Mg2As2O7·2H2O (P21/c): theory against experiment

Volume
- calculated, r²SCAN: 10.26 Å³/atom
- experiment: 10.29 Å³/atom (296 K, diffraction)